First-principles data

Calculations on 3C-silicon carbide in #216 (+3% biaxial strain in the (111) plane) with GW (G0W0@PBE) yield a theoretical direct gap E$_{g}$,dir of 5.276 eV. In the lab, unstrained SiC (cubic, F-43m) shows a smallest direct gap of 6.0 eV (300 K).

Calculations on ordered In$_{0.5}$Ga$_{0.5}$P in #31 with PBE (remark: doubtful) yield an average ε$_{∞}$ of 11.23 and a direction-averaged n(0) of 3.351.

With PBEsol, we obtain for BAl$_{3}$N$_{4}$ in #8 a directionally averaged hole effective mass (harmonic mean) of 0.819 m_e.

With PBE, we obtain for HfTiNi2Si4 in Pm (+2% uniaxial strain along [100]) a maximum distance from Hf to its first-shell neighbors of 3.139 Å and a mean lateral strain ε$_{lat}$ of -0.636 %.

With r²SCAN+D3(BJ), we obtain for aluminum thiophosphate (AlPS$_{4}$) in #23 (+1.6% biaxial strain in the (001) plane) a lowest optical-branch frequency at the BZ center (negative for an imaginary mode) of 73.59 cm⁻¹.

With HSE06@PBE, we obtain for a nanosheet of SnPbSSe a theoretical electronic band gap of 1.66 eV.

Calculations on ordered Sc$_{0.25}$In$_{0.5}$Ga$_{0.25}$N in #8 (at 2.5 GPa) with PBEsol yield a lattice constant a of 12.45 Å, a b-axis lattice constant of 3.410 Å, a c-axis length of 5.907 Å, a density of 5.995 g/cm^3, an average nearest-neighbor distance ⟨d$_{NN}$⟩ of 2.026 Å and a minimum first-shell distance around Sc of 2.045 Å.

With PBEsol, we obtain for ordered Ga$_{0.5}$Al$_{0.5}$Sb$_{0.25}$P$_{0.25}$As$_{0.5}$ in #40 a volume of 23.5 Å³/atom.

Calculations on aluminum diboride (AlB$_{2}$) in #191 with r²SCAN (remark: without LO-TO splitting) yield a top zone-centre optical mode of 1016 cm⁻¹. Experimentally, AlB2 (P6/mmm) has a highest zone-centre phonon of 980 cm⁻¹ (hexagonal AlB2-type, Raman scattering).

With PBE, we obtain for Li$_{8}$GeO$_{6}$ in #185 a directionally averaged hole effective mass (harmonic mean) of 2.277 m_e.

Calculations on HfSiC$_{2}$ in #156 (P3m1 order with 25% unlike pairs) with PBE yield a theoretical electronic band gap of 1.07 eV.

Calculations on ordered ZnS$_{0.4}$Se$_{0.4}$Te$_{0.2}$ in #119 (+3% uniaxial strain along [001], other dimensions held) with PBEsol0 yield a theoretical direct gap E$_{g}$,dir of 2.542 eV.

With r²SCAN, we obtain for IrAl in #62 an electronic DOS in a window of about ±0.2 eV centered on the Fermi energy of 0.433 states/eV per atom.

Calculations on cadmium metastannate (CdSnO$_{3}$) in #155 (-1.6% biaxial strain in the (11-20) plane) with PBEsol yield a volume of 12.8 Å³/atom.

With PET-OMAD-S (machine-learned potential), we obtain for Ba$_{2}$NbTiO$_{6}$ in #123 (+2% biaxial strain in the (110) plane, other dimensions held) a strain energy per atom of 12.83 meV per atom and an avg. in-plane stress (+ = tension) of 7.488 GPa.

With PBEsol+D3(BJ), we obtain for Zn$_{7}$S$_{4}$Se$_{3}$ in #160 a theoretical direct gap E$_{g}$,dir of 1.682 eV.

With PBEsol, we obtain for Pb2Sn4Se3Te3 in P2/m (-2.4% biaxial strain in the (001) plane) a volume of 28.7 Å³/atom.

With PET-MAD-S 1.6+D3(BJ) (machine-learned potential), we obtain for ScLiF4 in R-3m a volume of 10.8 Å³/atom.

Calculations on indium nitride (InN) (+1.5% shear strain between [11-20] and [0001]) with PBEsol yield a strain energy per atom of 0.529 meV per atom and a shear stress component of 0.703 GPa.

Calculations on AgIn in P4/mmm (-1% biaxial strain in the (100) plane) with PBEsol yield a volume of 19.8 Å³/atom.

With PBE+D3(BJ), we obtain for ordered MoS$_{1.5}$Se$_{0.5}$ in #164 (P-3m1 order with 20% unlike pairs) an energy difference ΔE with respect to the P3m1 ordered configuration of 0.978 meV per atom.

With PBEsol+D3, we obtain for In$_{2}$GaSb$_{3}$ in #44 a volume of 32.4 Å³/atom.

Calculations on O1-NiO2 in P-3m1 with PET-MAD-S 1.6 (machine-learned potential) (remark: doubtful: it includes the strain energy of another functional's geometry) yield an energy relative to the I4/m phase of -59.71 meV per atom.

Calculations on ordered Ga$_{0.5}$Al$_{0.5}$N in #156 (+4.5% biaxial strain in the (0001) plane) with PBE+D3(BJ) (remark: doubtful: it includes the strain energy of another functional's geometry) yield a strain energy per atom of 49.94 meV per atom.

With PBE0@PBE, we obtain for ordered Ba$_{0.5}$Sr$_{0.5}$Zr$_{0.5}$Hf$_{0.5}$O$_{3}$ in #47 (at 5 GPa) a theoretical electronic band gap of 6.02 eV.

With SevenNet-l3i5 (machine-learned potential), we obtain for NiCoAl$_{2}$ in #123 a volume of 11.9 Å³/atom.

Calculations on PtNi$_{3}$Ga$_{4}$ in #65 with PBEsol yield an electronic DOS in a window of about ±0.2 eV centered on the Fermi energy of 0.443 states/eV per atom.

With PET-MAD-S 1.6 (machine-learned potential), we obtain for Hf$_{2}$VN$_{3}$ in #164 a ΔH$_{f}$ of -1.68 eV/atom.

With PBE, we obtain for NaSrLaWO6 in F-43m (remark: doubtful) a directionally averaged hole effective mass (harmonic mean) of 2.265 m_e.

Calculations on In5Sc3N8 in Cmm2 (+1.5% biaxial strain in the (010) plane, other dimensions held) with CHGNet 0.3.0+D3(BJ) (machine-learned potential) yield a strain energy per atom of 5.157 meV per atom and an avg. in-plane stress (+ = tension) of 3.503 GPa.

With PBE, we obtain for In$_{5}$GaSb$_{6}$ in #12 (at 1 GPa) a volume of 27.7 Å³/atom.

With r²SCAN+rVV10, we obtain for SnGeSb2Se5 in R3m (remark: doubtful) an electronic DOS in a window of about ±0.2 eV centered on the Fermi energy of 0.084 states/eV per atom.